Compound  Symmetry  Theory  Energy of formation [eV per atom]  observed
PtSrAs2O5  #62  r²SCAN  -1.72  -
SrAuSb  F-43m  r2SCAN+rVV10  -0.85  -
V6Si4O13F2  #2  r2SCAN+rVV10  -2.75  -
Ag2SrF4  #140  r2SCAN+rVV10  -2.42  -
W2Ti3B4C3  #187  r²SCAN  -0.74  -
Cu2RaO3  #141  r2SCAN+U  -1.45  -
Y8Si  C2/m  r²SCAN  -0.19  -
Mg3BiO5  #2  r2SCAN+rVV10  -2.38  -
SbSiSe4  #12  r2SCAN+rVV10  -0.24  -
V3LaO6  #14  HSE06  -2.99  -
La4Fe6O15  Cm  r²SCAN  -2.51  -
Al2CoSe4  #227  r2SCAN+rVV10  -0.78  -
CaNbSe3  R-3  r2SCAN+rVV10  -1.30  -
Hf2S5  #11  r2SCAN+rVV10  -1.57  -
iron(II) molybdate (FeMoO4)  #30  r2SCAN+U  -1.82  FeMoO4 (phase not stated): formation enthalpy = -257.5 kcal/mol (298 K)
Na6MgSi8  Pa-3  r²SCAN  0.00  -
BaKSbO4  #129  r2SCAN+rVV10  -2.22  -
MgNdFrPo3  #63  r2SCAN+rVV10  -1.21  -
MoHf3N6  #206  r²SCAN  -1.36  -
Ti2Hf5B2  #4  r²SCAN  -0.32  -
RuCuO4  #65  r2SCAN+rVV10  -0.91  -
ZrGaO4  #2  r²SCAN  -2.66  -
IrBiYSe5  #11  r2SCAN+rVV10  -0.92  -
orthorhombic tin selenide  #62  vdW-DF3-opt2  -0.47  formation enthalpy = -91 kJ/mol, or -0.47 eV/atom (298 K, thermochemical tables)
FeBiCaO4  #33  r2SCAN+U  -2.04  -
SnAl2ZnAs4  #121  r²SCAN  -0.44  -
NbSc2O5  #58  r²SCAN  -3.40  -
Au4S  #2  r2SCAN+rVV10  0.01  -
Pt4Ge5  Pmn21  r²SCAN  -0.43  -
InV2O4  I41/amd  r2SCAN+U  -2.21  -
Zn2HfMg  #166  r²SCAN  -0.19  -
Ta8Mn7In5  Pmmm  r²SCAN  -0.06  -